First-principles data

| formula | space group | case | theory | remark | effective mass of electrons [m_0] | observed |
|---|---|---|---|---|---|---|
| HfAg2S2Se | C2/m, #12 | - | DFT (r2SCAN) | doubtful | 2.33 | - |
| Sr3TiGeO7 | I4mm | on the lattice of Sr3TiSnO7 | HSEsol | - | 0.63 | - |
| C2H9N4Te4P | Cc, #9 | at 2.5 GPa | DFT (r2SCAN) | - | 1.40 | - |
| HgAgSI | Pmma, #51 | +2.4% biaxial strain in the (001) plane, other dimensions held | SCAN | - | 0.28 | - |
| Rb2LaYTe4 | P2/m | - | DFT (PBEsol) | doubtful | 0.49 | - |
| zinc orthosilicate-V | - | - | DFT (r2SCAN) | - | 0.32 | - |
| calcium nitride CaN6 | Fddd, #70 | -3.6% biaxial strain in the (100) plane, other dimensions held | SCAN | - | 0.81 | - |
| TlSrO6Br | P312, #149 | on the lattice of SrTlO6I | MN15-L | - | 0.38 | - |
| magnesium metagermanate | P21/m, #11 | +1.5% uniaxial strain along [010] | rev-vdW-DF2 | - | 0.37 | - |
| ZrTiO4 | P-421m | +2% uniaxial strain along [001], other dimensions held | DFT (PBEsol) | doubtful | 4.58 | - |
| yttrium indium aluminum nitride Y3InAlN5 | R3m, #160 | - | DFT (r2SCAN) | - | 0.42 | - |
| rubidium sodium gold hydride Rb2NaAuH6 | I4/mmm, #139 | - | TASK | - | 1.01 | - |
| lanthanum aluminum titanium oxide LaAlTiO5 | C2/c, #15 | +3% biaxial strain in the (001) plane | DFT (r2SCAN) | doubtful: two programs disagree under PBEsol | 5.07 | - |
| cesium vanadium chloride CsVCl6 | R-3m, #166 | - | LDA+SOC | - | 0.66 | - |
| C16H30Si2 | P-1 | at 1 GPa | HSE06+D3(BJ) | doubtful | 4.96 | - |
| magnesium ruthenium hydride Mg2RuH6 | Fm-3m, #225 | at 6 GPa | MS2 | - | 0.75 | - |
| cesium yttrium thallium telluride CsY2TlTe4 | P-6m2, #187 | +2.4% biaxial strain in the (0001) plane | DFT (PBEsol) | - | 0.51 | - |
| calcium aluminum zirconium oxide CaAl2ZrO6 | R32, #155 | - | DFT (r2SCAN) | doubtful | 1.41 | - |
| ZnCoBa2O2S2 | P3m1, #156 | +3.6% biaxial strain in the (0001) plane, other dimensions held | DFT (r2SCAN) | - | 2.72 | - |
| C3H2F6O4S2 | P21 | at 4 GPa | HSE06+D3 | doubtful: two programs disagree under rVV10 | 3.33 | - |
| magnesium aluminum zinc sulfide Mg2Al2ZnS6 | C2/m, #12 | - | DFT (PBEsol) | doubtful | 0.40 | - |
| magnesium bismuth oxide MgBi2O4 | C2/m, #12 | - | DFT (LDA) | - | 0.68 | - |
| Li3GaH6 | C2/m | - | DFT (r2SCAN) | - | 0.49 | - |
| β-tungstia | Pbcn, #60 | +2.4% uniaxial strain along [001] | DFT (r2SCAN) | doubtful | 0.46 | unstrained WO3 (P21/c): electron mass = 0.9 m_e (298 K, approximate value) |
| Ge2H6O2Se | Cmcm, #63 | - | PBEsol+D3(BJ) | - | 0.93 | - |
| potassium barium arsenide KBaAs | P-62m, #189 | on the lattice of KBaSb | MN12-SX | - | 0.18 | - |
| ZnS | P3m1 | +2% biaxial strain in the (10-10) plane, other dimensions held | DFT (PBEsol) | - | 0.16 | unstrained ZnS (phase not stated): electron mass = 0.27 m_e |
| 2H-barium nickel trioxide | P63/mmc, #194 | +1% biaxial strain in the (0001) plane | DFT (PBEsol) | - | 1.35 | - |
| 3R-molybdenum(IV) selenide | - | +2% uniaxial strain along [0001], other dimensions held | HSE06+D3 | - | 0.55 | MoSe2 (1H monolayer, P63/mmc): electron mass = 0.8 m_e (monolayer, temperature dependence of Shubnikov-de Haas oscillation amplitude) |
| lead hafnium tin oxide Pb2HfSnO6 | P4/mmm, #123 | - | DFT (PBEsol) | - | 0.28 | - |
| calcium copper telluride CaCu2Te2 | P-3m1, #164 | - | v2-sregTM | - | 0.43 | - |
| C18H10O4 | P-1, #2 | - | DFT (LDA) | doubtful | 1.46 | - |